1. Mn2FeSb2 (Pnma): r2SCAN meta-GGA volume 18.1 Å³/atom
2. Al₂Se₃ (aluminum selenide) (Cc): r2SCAN meta-GGA volume 25.4 Å³/atom; vs experimental value: volume 24.63 Å³/atom (diffraction)